Relaxed structures from a DFT study of Sr on Ti's site in PbTiO3 (P4mm)

They can include metastable forms and reference structures, such as a clean host or a free molecule. Learned potentials proposed many of the starting structures, and made any amorphous part.

A periodic cell (O36Pb12SrTi11, charge -2), relaxed in r2SCAN with forces of up to 0.17 eV/Å left:
60
Lattice="7.6846 -3.8423 4.4826 3.8423 7.6846 -4.4826 -3.8423 7.6846 4.4826" pbc="T T T"
Pb 3.823 7.685 -4.453
O 3.83 5.711 -2.866
Ti 5.762 5.736 -2.413
O 1.944 5.878 -0.696
O 1.961 1.963 -0.627
O 5.764 5.845 -0.639
O 1.987 9.575 -0.623
Pb 7.692 3.839 0.027
Pb -0.029 11.544 0.043
Pb 0.001 3.849 0.057
Pb 3.83 3.853 0.071
Pb -0.003 7.664 0.087
O 5.795 9.599 0.129
Pb 3.873 7.693 0.172
Pb 7.637 7.7 0.173
Pb 3.872 11.497 0.163
O 1.915 -0.208 1.434
O -0.224 1.929 1.427
O 4.048 1.933 1.482
O 1.927 4.077 1.451
O 7.689 1.903 1.623
O 9.554 3.842 1.596
O 1.918 11.493 1.65
O 5.794 -0.007 1.662
O 5.81 3.868 1.674
O -0.001 5.808 1.674
O 3.871 5.805 1.704
O 7.652 5.78 1.679
O 1.92 7.697 1.658
O -0.003 9.595 1.654
O 3.8 9.589 1.806
O 5.781 7.635 1.867
Ti 9.615 1.944 2.036
Ti 5.793 1.935 2.106
Ti 1.926 5.795 2.141
Ti 9.565 5.763 2.087
Ti 1.908 9.605 2.137
Ti 5.765 9.599 2.116
Ti 5.755 5.73 2.204
Sr 1.898 1.929 2.334
O 5.63 -1.822 3.905
O 5.73 1.949 3.886
O -1.829 5.616 3.926
O 1.923 5.675 3.909
O 1.949 9.611 3.887
O 5.76 5.683 3.972
O 5.731 9.575 3.972
Pb -0.001 7.706 4.557
Pb 3.871 7.705 4.551
Pb 3.813 3.803 4.709
O 5.728 0.029 6.145
O 0.018 5.717 6.135
O 5.745 7.671 6.13
O 5.764 3.834 6.211
O 3.838 5.745 6.208
O 3.89 1.941 6.366
O 1.921 3.88 6.358
Ti 1.896 5.802 6.638
Ti 5.767 5.765 6.587
Ti 5.799 1.891 6.662

A periodic cell (O36Pb12SrTi11), relaxed in r2SCAN with forces of up to 0.22 eV/Å left:
60
Lattice="7.6846 -3.8423 4.4826 3.8423 7.6846 -4.4826 -3.8423 7.6846 4.4826" pbc="T T T"
O 3.858 5.76 -2.865
Ti 5.822 5.841 -2.546
O 6.089 6.222 -0.774
O 2.034 2.078 -0.659
O 1.974 5.864 -0.688
O 1.938 9.539 -0.598
Pb 3.781 3.809 0
Pb 11.447 3.849 -0.005
Pb -0.005 3.872 0.025
Pb 7.591 3.792 0.063
Pb 3.856 7.62 0.13
Pb 0.022 7.687 0.131
Pb -0.011 11.541 0.063
Pb 3.864 11.554 0.089
Pb 7.635 7.572 0.308
O 1.918 -0.158 1.216
O 4.04 1.924 1.352
O -0.294 2.009 1.418
O 1.988 4.058 1.417
O 5.78 -0.017 1.543
O 9.524 3.849 1.587
O 7.608 5.742 1.641
O 1.906 7.673 1.614
O 3.887 9.508 1.632
O 0.043 9.619 1.636
O 2.025 11.529 1.649
O 7.653 1.886 1.705
O -0.026 5.717 1.664
O 3.908 5.857 1.706
O 5.789 3.83 1.829
Ti 9.594 1.939 2.046
O 5.9 7.613 1.987
Ti 1.974 9.622 2.041
Ti 5.714 1.869 2.125
Ti 9.528 5.713 2.114
Ti 1.934 5.772 2.113
Ti 5.779 9.585 2.178
Sr 1.885 1.9 2.302
Ti 5.716 5.693 2.315
O 5.327 -1.572 3.823
O 2.055 9.6 3.792
O 5.379 1.626 3.885
O -1.765 5.527 3.949
O 1.965 5.656 3.876
O 5.637 9.616 3.978
O 5.73 5.677 4.083
Pb 0.028 7.758 4.377
Pb 3.849 7.725 4.523
O 2.449 1.519 4.552
Pb 3.832 3.784 4.752
O 0.035 5.761 5.936
O 5.519 0.03 6.139
O 5.758 7.699 6.117
O 5.825 3.839 6.254
O 1.852 3.858 6.271
O 3.811 5.733 6.317
O 3.882 2.116 6.612
Ti 1.849 5.838 6.561
Ti 5.762 5.796 6.557
Ti 5.775 1.902 6.698

A periodic cell (O36Pb12SrTi11, charge -1, atomic moments summing to 0.9 μB), relaxed in r2SCAN with forces of up to 0.16 eV/Å left:
60
Lattice="7.6846 -3.8423 4.4826 3.8423 7.6846 -4.4826 -3.8423 7.6846 4.4826" pbc="T T T"
O 3.842 5.722 -2.895
Ti 5.779 5.78 -2.489
O 1.983 5.87 -0.712
O 5.888 5.993 -0.708
O 2.01 2.025 -0.646
O 1.971 9.567 -0.639
Pb 3.82 3.825 0.042
Pb 7.64 3.831 0.026
Pb -0.009 3.873 0.029
Pb 11.47 3.853 -0.004
Pb -0.017 11.529 0.037
Pb 3.833 7.637 0.128
Pb -0.008 7.67 0.093
O 6.036 9.406 0.1
Pb 3.857 11.551 0.115
Pb 7.59 7.638 0.248
O 1.909 -0.187 1.32
O 4.045 1.927 1.436
O -0.256 1.968 1.394
O 1.961 4.071 1.427
O 5.79 -0.011 1.634
O 9.55 3.845 1.574
O 1.911 7.684 1.618
O 0.023 9.611 1.623
O 1.977 11.506 1.623
O 7.674 1.903 1.658
O 5.789 3.86 1.713
O -0.006 5.762 1.651
O 3.884 5.835 1.694
O 7.624 5.759 1.665
O 3.847 9.543 1.7
O 5.831 7.627 1.944
Ti 9.608 1.938 2.02
Ti 5.77 1.92 2.123
Ti 9.546 5.74 2.075
Ti 1.926 5.785 2.122
Ti 1.94 9.607 2.074
Ti 5.759 9.59 2.164
Sr 1.882 1.919 2.3
Ti 5.728 5.713 2.256
O 1.999 9.603 3.823
O 5.5 -1.775 3.867
O 5.63 1.89 3.903
O -1.766 5.551 3.924
O 1.937 5.677 3.89
O 5.739 5.663 4.022
O 5.679 9.602 3.982
Pb 0.018 7.734 4.481
Pb 3.846 7.714 4.551
Pb 3.834 3.785 4.722
O 0.022 5.737 6.03
O 5.64 0.029 6.113
O 5.746 7.68 6.109
O 5.809 3.837 6.231
O 1.878 3.858 6.292
O 3.831 5.728 6.261
O 3.888 2.026 6.502
Ti 1.879 5.806 6.6
Ti 5.772 5.781 6.571
Ti 5.786 1.893 6.665

A periodic cell (O69Pb23SrTi22, charge -2), relaxed in r2SCAN:
115
Lattice="-11.5269 3.8423 0 0 -11.5269 4.4826 -3.8423 7.6846 8.9651" pbc="T T T"
Pb -11.526 3.848 0.11
O -9.6 3.612 1.497
O -9.598 -0.023 1.622
O -3.838 -1.952 1.682
O -5.739 -0.005 1.683
O -1.962 -0.032 1.704
O -11.544 1.856 1.718
O -7.652 1.864 1.705
O -3.86 1.902 1.677
Ti -9.608 -1.908 2.096
Ti -5.754 -1.911 2.104
Ti -9.596 1.87 2.138
Ti -1.97 1.918 2.147
Ti -1.909 -1.917 2.152
Ti -5.767 1.933 2.157
O -5.665 -5.756 3.838
O -9.602 -1.807 3.84
O -9.587 -5.746 3.877
O -1.945 -5.741 3.889
O -5.747 -1.897 3.868
O -1.916 -1.91 3.918
O -5.762 1.921 3.923
O -1.88 1.907 3.923
O -9.595 1.952 3.914
Pb -7.675 -7.668 4.592
Pb -3.84 -7.673 4.591
Pb -11.532 -3.834 4.582
Pb -7.675 -3.833 4.572
Pb -3.845 -3.827 4.583
Pb -11.537 0.013 4.59
Pb -7.677 0.003 4.582
Pb -3.833 -0.007 4.589
Pb -3.853 3.829 4.589
O -9.595 5.748 4.627
Pb -7.719 3.848 4.705
Pb -11.512 3.854 4.71
O -11.758 -5.754 5.969
O -7.446 -5.745 5.975
O -9.602 -3.602 5.961
O -9.611 0.024 6.146
O -5.707 -7.696 6.212
O -1.972 -7.651 6.206
O -3.821 -5.723 6.157
O -5.711 -3.797 6.194
O -1.942 -3.821 6.182
O -11.556 -1.855 6.188
O -7.652 -1.85 6.197
O -3.834 -1.881 6.176
O -5.736 0.01 6.17
O -11.532 1.919 6.215
O -7.685 1.908 6.21
O -3.847 1.929 6.171
O -13.45 3.845 6.203
O -5.754 3.836 6.195
O -13.452 7.667 6.155
O -9.6 3.782 6.359
O -11.578 5.762 6.356
O -7.63 5.76 6.357
O -9.604 7.73 6.351
Ti -5.711 -5.75 6.641
Ti -9.605 -1.876 6.629
Ti -5.762 -1.917 6.65
Ti -5.76 1.904 6.635
Ti -9.606 5.76 6.612
Ti -1.915 -5.76 6.65
Ti -1.938 -1.932 6.652
Ti -9.612 1.894 6.691
Ti -13.476 5.757 6.674
Ti -5.74 5.751 6.676
Sr -9.606 -5.756 6.834
O -13.455 9.508 8.345
O -5.795 -5.753 8.416
O -9.612 -1.969 8.401
O -13.449 -1.918 8.414
O -5.755 -1.925 8.413
O -13.474 1.897 8.41
O -5.748 1.89 8.389
O -5.716 5.737 8.437
O -13.508 5.753 8.436
O -9.614 1.849 8.452
O -9.604 5.747 8.461
Pb -11.48 7.672 9.043
Pb -3.859 -3.851 9.088
Pb -11.532 -0.017 9.089
Pb -7.681 -0.017 9.062
Pb -3.848 -0.005 9.09
Pb -3.853 3.849 9.07
Pb -11.495 3.875 9.063
Pb -7.703 3.884 9.052
Pb -7.706 7.661 9.062
Pb -11.502 -3.88 9.179
Pb -7.716 -3.891 9.181
O -3.838 -5.778 10.645
O -7.694 -1.924 10.635
O -9.602 -0.007 10.645
O -5.773 -0.002 10.647
O -7.677 1.907 10.602
O -13.448 3.839 10.65
O -9.608 3.836 10.627
O -11.523 5.758 10.634
O -5.757 -3.855 10.675
O -11.52 -1.926 10.667
O -3.846 -1.926 10.668
O -13.452 -0.008 10.663
O -11.525 1.91 10.651
O -3.858 1.914 10.653
O -5.786 3.831 10.657
Ti -13.45 -1.936 11.088
Ti -9.6 -1.897 11.147
Ti -5.776 -1.917 11.092
Ti -13.44 1.925 11.091
Ti -9.586 1.922 11.057
Ti -5.773 1.934 11.095
O -5.861 -1.905 12.83
O -9.585 -1.872 12.907

A periodic cell (O69Pb23SrTi22), relaxed in r2SCAN with forces of up to 0.10 eV/Å left:
115
Lattice="-11.5269 3.8423 0 0 -11.5269 4.4826 -3.8423 7.6846 8.9651" pbc="T T T"
Pb -0.037 0.07 0.09
O -9.596 3.644 1.381
O -7.673 1.905 1.544
O -3.863 -1.945 1.694
O -9.592 0.024 1.696
O -1.997 -0.016 1.732
O -3.922 1.935 1.743
O -5.787 0.03 1.77
O -11.521 1.908 1.853
Ti -9.616 -1.874 2.143
Ti -5.773 -1.893 2.13
Ti -9.56 1.967 2.118
Ti -5.858 1.987 2.102
Ti -1.914 -1.893 2.166
Ti -2.014 1.918 2.179
O -5.642 -5.729 3.816
O -9.641 -5.718 3.861
O -1.954 -5.701 3.899
O -5.753 -1.918 3.894
O -1.986 -1.852 3.942
O -9.618 -1.805 3.888
O -9.269 2.274 3.888
O -6.131 2.268 3.878
O -1.918 1.885 3.952
Pb -7.714 -7.639 4.432
Pb -3.844 -7.688 4.549
Pb -3.901 -3.876 4.594
Pb -11.542 -3.846 4.603
Pb -7.727 -3.825 4.551
Pb -3.835 -0.083 4.585
Pb -11.6 -0.042 4.613
Pb -7.698 -0.004 4.598
Pb -3.9 3.833 4.553
O -9.067 5.264 4.566
Pb -11.576 3.796 4.674
Pb -7.676 3.711 4.864
O -7.5 -5.766 5.858
O -5.755 -7.701 6.031
O -11.789 -5.752 6.015
O -9.612 -3.602 6
O -9.635 0.053 6.127
O -3.875 5.653 6.131
O -13.403 7.649 6.077
O -1.997 -7.651 6.211
O -3.873 -5.734 6.217
O -1.952 -3.819 6.189
O -3.867 -1.888 6.178
O -11.587 -1.845 6.168
O -7.673 -1.816 6.227
O -5.746 0.027 6.188
O -1.978 -0.003 6.152
O -7.695 1.904 6.214
O -11.539 1.975 6.226
O -3.881 2.004 6.175
O -5.907 3.846 6.192
O -11.511 5.682 6.191
O -5.776 -3.831 6.273
O -9.514 3.763 6.547
Ti -5.808 -5.825 6.596
Ti -9.622 -1.862 6.628
Ti -1.975 -1.947 6.647
Ti -13.449 5.76 6.582
O -7.617 5.884 6.576
Ti -1.959 -5.784 6.654
Ti -5.796 -1.956 6.674
Ti -5.728 1.861 6.689
Ti -9.58 5.733 6.671
Sr -9.615 -5.769 6.848
Ti -9.658 1.889 6.768
Ti -5.747 5.786 6.754
O -13.461 5.785 8.34
O -13.511 9.469 8.3
O -6.1 -6.072 8.357
O -13.435 -1.975 8.423
O -9.651 -1.922 8.4
O -5.757 -1.933 8.435
O -13.526 1.886 8.406
O -5.726 1.882 8.436
O -9.646 1.773 8.523
O -9.674 5.819 8.462
O -5.627 5.755 8.51
Pb -11.53 7.671 9.017
Pb -11.578 -3.796 9.111
Pb -3.833 -3.805 9.088
Pb -11.528 -0.022 9.088
Pb -7.687 -0.037 9.067
Pb -3.841 0.021 9.092
Pb -11.525 3.893 9.082
Pb -7.694 3.892 9.09
Pb -3.821 3.891 9.111
Pb -7.737 7.687 9.091
Pb -7.642 -3.942 9.176
O -9.631 -3.888 10.628
O -5.705 -3.877 10.648
O -11.536 -1.962 10.62
O -7.687 -1.983 10.608
O -3.855 -1.925 10.631
O -7.673 1.918 10.597
O -9.63 3.845 10.613
O -11.543 5.763 10.65
O -13.506 -0.025 10.661
O -9.598 -0.041 10.668
O -5.78 -0.001 10.673
O -11.547 1.884 10.676
O -3.848 1.924 10.675
O -13.453 3.858 10.65
O -5.78 3.852 10.684
Ti -13.491 -1.945 11.047
Ti -9.584 1.924 11.034
Ti -9.599 -1.951 11.067
Ti -5.78 -1.907 11.077
Ti -5.772 1.95 11.096
Ti -13.455 1.951 11.076
O -9.569 -1.988 12.825
O -5.869 -1.936 12.82

A periodic cell (O69Pb23SrTi22, charge -1, atomic moments summing to 0.9 μB), relaxed in r2SCAN:
115
Lattice="-11.5269 3.8423 0 0 -11.5269 4.4826 -3.8423 7.6846 8.9651" pbc="T T T"
Pb -11.523 3.864 0.101
O -9.605 3.619 1.495
O -9.603 -0.01 1.615
O -3.84 -1.951 1.676
O -5.74 -0.002 1.67
O -1.959 -0.031 1.702
O -11.544 1.861 1.733
O -7.654 1.871 1.707
O -3.86 1.899 1.663
Ti -9.615 -1.9 2.093
Ti -5.756 -1.904 2.092
Ti -1.909 -1.91 2.148
Ti -9.6 1.876 2.144
Ti -5.772 1.938 2.147
Ti -1.976 1.919 2.141
O -5.655 -5.741 3.828
O -9.608 -1.793 3.838
O -9.596 -5.759 3.865
O -1.96 -5.733 3.871
O -5.745 -1.89 3.858
O -1.923 -1.904 3.917
O -5.757 1.916 3.914
O -1.885 1.907 3.919
O -9.587 1.959 3.923
Pb -7.691 -7.661 4.589
Pb -3.841 -7.666 4.59
Pb -11.533 -3.83 4.572
Pb -7.666 -3.836 4.567
Pb -3.843 -3.83 4.587
Pb -11.547 0.013 4.595
Pb -7.675 0.013 4.588
Pb -3.843 -0.01 4.593
Pb -3.863 3.82 4.593
O -9.579 5.723 4.625
Pb -11.531 3.854 4.714
Pb -7.74 3.859 4.721
O -9.599 -3.599 5.936
O -11.763 -5.744 5.965
O -7.449 -5.746 5.963
O -9.625 0.025 6.135
O -13.447 7.665 6.14
O -5.704 -7.691 6.208
O -1.984 -7.647 6.203
O -3.823 -5.71 6.162
O -5.723 -3.792 6.185
O -1.938 -3.819 6.185
O -11.563 -1.865 6.175
O -3.838 -1.883 6.181
O -7.655 -1.837 6.199
O -5.727 0.014 6.17
O -11.538 1.934 6.208
O -7.686 1.897 6.223
O -3.851 1.937 6.172
O -5.76 3.836 6.207
O -13.459 3.85 6.197
O -9.613 7.728 6.34
O -9.593 3.783 6.37
O -11.578 5.753 6.355
O -7.631 5.767 6.362
Ti -5.714 -5.753 6.638
Ti -9.605 -1.872 6.615
Ti -5.765 1.907 6.644
Ti -9.624 5.77 6.61
Ti -1.914 -5.766 6.654
Ti -5.768 -1.917 6.652
Ti -1.943 -1.933 6.651
Ti -9.617 1.896 6.689
Ti -13.483 5.761 6.672
Ti -5.744 5.751 6.675
Sr -9.609 -5.744 6.832
O -13.474 9.517 8.329
O -5.816 -5.755 8.413
O -9.625 -1.971 8.387
O -13.432 -1.936 8.42
O -5.761 -1.933 8.419
O -13.476 1.899 8.41
O -5.742 1.885 8.4
O -5.702 5.748 8.434
O -13.519 5.765 8.434
O -9.63 1.836 8.451
O -9.603 5.755 8.468
Pb -11.483 7.683 9.046
Pb -3.866 -3.842 9.084
Pb -11.526 -0.013 9.083
Pb -7.686 -0.014 9.061
Pb -3.85 0.003 9.086
Pb -11.5 3.886 9.062
Pb -7.708 3.9 9.05
Pb -3.849 3.866 9.068
Pb -7.707 7.668 9.059
Pb -11.52 -3.857 9.179
Pb -7.708 -3.887 9.191
O -3.842 -5.781 10.631
O -7.701 -1.929 10.635
O -13.46 -0.007 10.649
O -9.601 -0.007 10.638
O -5.779 0.001 10.632
O -11.528 1.911 10.648
O -7.682 1.914 10.585
O -3.859 1.919 10.649
O -13.45 3.845 10.646
O -9.615 3.841 10.61
O -5.789 3.837 10.641
O -11.528 5.769 10.626
O -5.756 -3.853 10.658
O -11.522 -1.925 10.657
O -3.849 -1.922 10.658
Ti -9.585 1.928 11.045
Ti -13.461 -1.927 11.071
Ti -9.605 -1.895 11.144
Ti -5.775 -1.911 11.079
Ti -13.441 1.929 11.077
Ti -5.777 1.944 11.076
O -5.854 -1.908 12.82
O -9.589 -1.875 12.906

A periodic cell (O36Pb12SrTi11), relaxed in HSE06 with forces of up to 0.24 eV/Å left:
60
Lattice="7.6846 -3.8423 4.4826 3.8423 7.6846 -4.4826 -3.8423 7.6846 4.4826" pbc="T T T"
O 3.859 5.755 -2.853
Ti 5.824 5.841 -2.518
O 6.103 6.197 -0.785
O 2.015 2.061 -0.676
O 1.961 5.856 -0.717
O 1.935 9.548 -0.633
Pb 3.799 3.811 0.039
Pb 11.466 3.834 0.029
Pb -0.013 3.886 0.048
Pb 7.601 3.78 0.09
Pb -0.008 11.539 0.099
Pb 3.861 11.569 0.129
Pb 3.862 7.627 0.161
Pb 0.004 7.695 0.155
Pb 7.62 7.553 0.331
O 1.922 -0.168 1.252
O 4.05 1.927 1.354
O -0.295 2.01 1.432
O 1.987 4.067 1.417
O 5.777 -0.024 1.546
O 9.527 3.843 1.59
O 7.61 5.744 1.627
O 1.906 7.675 1.593
O 3.893 9.506 1.62
O 0.038 9.62 1.638
O 2.026 11.528 1.641
O 7.653 1.887 1.688
O -0.038 5.717 1.656
O 3.907 5.86 1.699
O 5.787 3.841 1.811
O 5.9 7.609 1.994
Ti 1.975 9.624 2.04
Ti 5.719 1.877 2.132
Ti 9.594 1.933 2.057
Ti 9.537 5.704 2.117
Ti 1.925 5.777 2.104
Ti 5.79 9.576 2.181
Sr 1.897 1.909 2.311
Ti 5.708 5.696 2.314
O 5.306 -1.555 3.804
O 5.422 1.658 3.848
O 1.957 5.671 3.828
O 2.051 9.592 3.75
O -1.772 5.546 3.912
O 5.645 9.614 3.937
O 5.723 5.67 4.047
Pb 0.031 7.756 4.408
O 2.489 1.473 4.506
Pb 3.845 7.717 4.559
Pb 3.831 3.786 4.795
O 0.036 5.759 5.94
O 5.5 0.031 6.117
O 5.758 7.693 6.117
O 5.819 3.844 6.248
O 1.852 3.861 6.26
O 3.805 5.735 6.314
O 3.881 2.119 6.598
Ti 1.84 5.847 6.582
Ti 5.757 5.8 6.575
Ti 5.763 1.91 6.695

A periodic cell (O36Pb12SrTi11, charge -2), relaxed in HSE06 with forces of up to 0.18 eV/Å left:
60
Lattice="7.6846 -3.8423 4.4826 3.8423 7.6846 -4.4826 -3.8423 7.6846 4.4826" pbc="T T T"
Pb 3.821 7.685 -4.421
O 3.824 5.71 -2.872
Ti 5.762 5.734 -2.412
O 1.957 1.961 -0.655
O 5.771 5.844 -0.678
O 1.939 5.868 -0.729
O 1.986 9.575 -0.659
Pb 7.69 3.84 0.06
Pb -0.013 3.853 0.09
Pb 3.838 3.858 0.1
Pb -0.013 7.67 0.12
O 5.803 9.597 0.136
Pb -0.031 11.543 0.075
Pb 3.889 7.706 0.209
Pb 7.632 7.715 0.211
Pb 3.886 11.495 0.199
O 1.917 -0.213 1.447
O -0.23 1.929 1.44
O 4.058 1.935 1.488
O 1.927 4.083 1.458
O 7.686 1.903 1.611
O 9.551 3.836 1.592
O 1.919 7.698 1.648
O 1.92 11.493 1.643
O 5.795 -0.01 1.662
O 5.812 3.869 1.673
O -0.006 5.81 1.671
O 3.876 5.809 1.702
O 7.654 5.777 1.674
O -0.007 9.595 1.654
O 3.797 9.59 1.797
O 5.785 7.631 1.857
Ti 9.611 1.943 2.042
Ti 5.798 1.934 2.112
Ti 1.925 5.799 2.136
Ti 9.561 5.761 2.089
Ti 1.907 9.607 2.136
Ti 5.766 9.599 2.112
Ti 5.758 5.73 2.208
Sr 1.903 1.931 2.342
O 1.942 9.611 3.849
O 5.637 -1.827 3.875
O 5.727 1.948 3.852
O -1.831 5.625 3.899
O 1.929 5.676 3.867
O 5.761 5.686 3.937
O 5.725 9.571 3.926
Pb 0.005 7.697 4.587
Pb 3.868 7.699 4.58
Pb 3.806 3.795 4.743
O 5.727 0.03 6.15
O 0.022 5.715 6.134
O 5.743 7.667 6.122
O 5.765 3.833 6.209
O 3.838 5.745 6.206
O 1.923 3.881 6.344
O 3.893 1.943 6.361
Ti 1.898 5.8 6.647
Ti 5.764 5.763 6.592
Ti 5.796 1.891 6.672

A periodic cell (O36Pb12SrTi11, charge -1, net moment 1 μB), relaxed in HSE06:
60
Lattice="7.6846 -3.8423 4.4826 3.8423 7.6846 -4.4826 -3.8423 7.6846 4.4826" pbc="T T T"
Pb 3.81 7.7 -4.43
O 3.843 5.724 -2.871
Ti 5.781 5.774 -2.45
O 1.996 2 -0.653
O 1.965 5.882 -0.728
O 5.885 5.958 -0.713
O 1.976 9.569 -0.662
Pb 3.833 3.842 0.078
Pb -0.024 3.881 0.063
Pb 7.642 3.854 0.074
Pb -0.011 7.672 0.131
O 6.052 9.357 0.097
Pb -0.016 11.533 0.09
Pb 3.862 7.656 0.184
Pb 3.857 11.559 0.167
Pb 7.58 7.684 0.338
O 1.927 -0.193 1.377
O 4.065 1.941 1.442
O -0.249 1.965 1.425
O 1.956 4.087 1.427
O 5.786 -0.016 1.647
O 9.547 3.846 1.592
O 1.919 7.689 1.622
O 0.021 9.608 1.649
O 1.977 11.503 1.624
O 7.677 1.899 1.655
O 5.808 3.869 1.719
O -0.012 5.773 1.662
O 3.887 5.831 1.704
O 7.632 5.782 1.667
O 3.854 9.553 1.712
Ti 9.606 1.945 2.043
O 5.824 7.623 1.972
Ti 5.782 1.927 2.135
Ti 9.555 5.738 2.088
Ti 1.923 5.792 2.127
Ti 1.946 9.608 2.092
Ti 5.766 9.6 2.193
Sr 1.902 1.938 2.309
Ti 5.725 5.721 2.27
O 2 9.605 3.803
O 5.524 -1.779 3.853
O 5.649 1.903 3.872
O -1.77 5.571 3.908
O 1.943 5.674 3.856
O 5.733 5.656 4.001
O 5.688 9.601 3.962
Pb 0.028 7.727 4.527
Pb 3.844 7.7 4.599
Pb 3.844 3.801 4.775
O 0.029 5.717 6.05
O 5.648 0.034 6.114
O 5.752 7.678 6.128
O 5.793 3.838 6.24
O 1.896 3.849 6.292
O 3.832 5.732 6.26
O 3.892 2.001 6.493
Ti 1.881 5.806 6.627
Ti 5.776 5.782 6.596
Ti 5.788 1.9 6.685

A periodic cell (O36Pb12SrTi11), relaxed in DD-RSH-CAM with forces of up to 0.26 eV/Å left:
60
Lattice="7.6846 -3.8423 4.4826 3.8423 7.6846 -4.4826 -3.8423 7.6846 4.4826" pbc="T T T"
Pb 3.789 7.665 -4.415
O 3.857 5.753 -2.847
Ti 5.826 5.829 -2.501
O 6.111 6.169 -0.784
O 2.016 2.048 -0.691
O 1.948 5.843 -0.723
O 1.921 9.551 -0.646
Pb 3.79 3.806 0.069
Pb 7.606 3.77 0.108
Pb -0.02 3.89 0.079
Pb -0.009 11.537 0.107
Pb 3.861 11.586 0.137
Pb 3.866 7.629 0.188
Pb -0.01 7.701 0.156
Pb 7.619 7.517 0.331
O 1.926 -0.183 1.289
O 4.062 1.93 1.375
O 1.978 4.08 1.433
O -0.306 2.001 1.453
O 5.775 -0.025 1.554
O 9.521 3.838 1.605
O 7.609 5.756 1.623
O 1.911 7.68 1.579
O 3.898 9.515 1.618
O 0.036 9.618 1.632
O 2.022 11.526 1.625
O 7.661 1.885 1.661
O -0.045 5.73 1.659
O 3.898 5.857 1.712
O 5.796 3.848 1.796
O 5.887 7.605 1.979
Ti 1.976 9.623 2.028
Ti 5.74 1.89 2.13
Ti 9.597 1.93 2.064
Ti 9.53 5.702 2.115
Ti 1.913 5.79 2.104
Ti 5.801 9.568 2.176
Sr 1.899 1.915 2.319
Ti 5.704 5.701 2.301
O 2.047 9.589 3.727
O 5.29 -1.537 3.793
O 5.486 1.695 3.832
O 1.932 5.697 3.817
O -1.778 5.562 3.895
O 5.653 9.614 3.914
O 5.728 5.672 4.025
Pb 0.029 7.766 4.431
O 2.538 1.416 4.505
Pb 3.841 7.711 4.569
Pb 3.834 3.793 4.81
O 0.034 5.752 5.953
O 5.493 0.035 6.099
O 5.759 7.691 6.117
O 5.805 3.847 6.237
O 1.861 3.865 6.248
O 3.802 5.739 6.295
O 3.879 2.114 6.57
Ti 5.757 5.801 6.57
Ti 1.835 5.855 6.581
Ti 5.754 1.911 6.686

A periodic cell (O36Pb12SrTi11, charge -2), relaxed in DD-RSH-CAM with forces of up to 0.22 eV/Å left:
60
Lattice="7.6846 -3.8423 4.4826 3.8423 7.6846 -4.4826 -3.8423 7.6846 4.4826" pbc="T T T"
Pb 3.822 7.687 -4.402
O 3.82 5.71 -2.873
Ti 5.76 5.732 -2.411
O 1.955 1.962 -0.665
O 5.765 5.828 -0.69
O 1.932 5.852 -0.744
O 1.972 9.572 -0.668
Pb 7.694 3.833 0.072
Pb -0.011 3.851 0.109
Pb 3.834 3.85 0.121
Pb -0.017 7.668 0.133
O 5.799 9.594 0.126
Pb -0.036 11.549 0.085
Pb 3.884 7.702 0.224
Pb 7.639 7.713 0.224
Pb 3.88 11.503 0.217
O 1.916 -0.216 1.459
O -0.231 1.927 1.456
O 4.062 1.935 1.498
O 1.927 4.086 1.473
O 7.687 1.904 1.605
O 9.553 3.833 1.594
O 1.92 7.697 1.649
O 1.918 11.493 1.638
O 5.797 -0.014 1.665
O 5.814 3.87 1.676
O -0.009 5.811 1.678
O 3.876 5.811 1.704
O 7.655 5.778 1.669
O -0.01 9.596 1.651
O 5.785 7.626 1.838
O 3.791 9.588 1.783
Ti 9.607 1.939 2.04
Ti 5.802 1.933 2.11
Ti 1.922 5.801 2.141
Ti 9.56 5.76 2.095
Ti 1.904 9.608 2.13
Ti 5.767 9.602 2.086
Ti 5.76 5.73 2.203
Sr 1.907 1.929 2.352
O 5.743 1.946 3.838
O 1.935 9.611 3.831
O 5.651 -1.835 3.868
O -1.835 5.638 3.891
O 1.925 5.69 3.859
O 5.766 5.692 3.923
O 5.728 9.57 3.897
Pb 0.004 7.704 4.611
Pb 3.87 7.707 4.594
Pb 3.81 3.796 4.763
O 0.025 5.714 6.136
O 5.743 7.666 6.113
O 5.728 0.033 6.155
O 5.766 3.839 6.202
O 3.842 5.745 6.199
O 3.899 1.942 6.345
O 1.924 3.89 6.324
Ti 1.903 5.801 6.65
Ti 5.764 5.766 6.595
Ti 5.794 1.897 6.673

A periodic cell (O36Pb12SrTi11, charge -1, net moment 1 μB), relaxed in DD-RSH-CAM with forces of up to 0.17 eV/Å left:
60
Lattice="7.6846 -3.8423 4.4826 3.8423 7.6846 -4.4826 -3.8423 7.6846 4.4826" pbc="T T T"
Pb 3.815 7.701 -4.408
O 3.834 5.72 -2.875
Ti 5.773 5.764 -2.449
O 1.994 1.995 -0.66
O 1.959 5.873 -0.741
O 5.856 5.913 -0.726
O 1.958 9.569 -0.672
Pb 3.829 3.835 0.101
Pb -0.022 3.876 0.086
Pb 7.647 3.852 0.081
Pb -0.015 7.675 0.143
O 6.007 9.392 0.082
Pb -0.021 11.527 0.104
Pb 3.844 7.647 0.202
Pb 3.847 11.571 0.184
Pb 7.6 7.673 0.331
O 1.927 -0.201 1.399
O -0.25 1.96 1.441
O 1.953 4.095 1.443
O 4.075 1.942 1.456
O 7.679 1.899 1.643
O 9.546 3.842 1.597
O 1.921 7.69 1.622
O 1.97 11.499 1.613
O 5.792 -0.022 1.657
O 5.817 3.876 1.717
O -0.015 5.779 1.67
O 3.888 5.831 1.709
O 7.636 5.787 1.654
O 0.017 9.609 1.654
O 3.853 9.555 1.71
O 5.818 7.629 1.947
Ti 9.604 1.942 2.042
Ti 5.792 1.932 2.133
Ti 9.555 5.739 2.091
Ti 1.92 5.797 2.13
Ti 1.948 9.607 2.088
Ti 5.765 9.601 2.191
Sr 1.909 1.939 2.296
Ti 5.732 5.731 2.256
O 5.549 -1.798 3.845
O 1.929 5.691 3.849
O 1.994 9.604 3.786
O 5.685 1.914 3.859
O -1.775 5.576 3.898
O 5.699 9.602 3.947
O 5.745 5.665 3.978
Pb 0.025 7.73 4.559
Pb 3.845 7.703 4.612
Pb 3.861 3.825 4.792
O 5.662 0.038 6.119
O 0.032 5.709 6.062
O 5.75 7.673 6.128
O 5.79 3.84 6.23
O 3.837 5.734 6.244
O 1.907 3.848 6.279
O 3.891 1.992 6.46
Ti 1.888 5.798 6.631
Ti 5.777 5.781 6.6
Ti 5.783 1.9 6.684
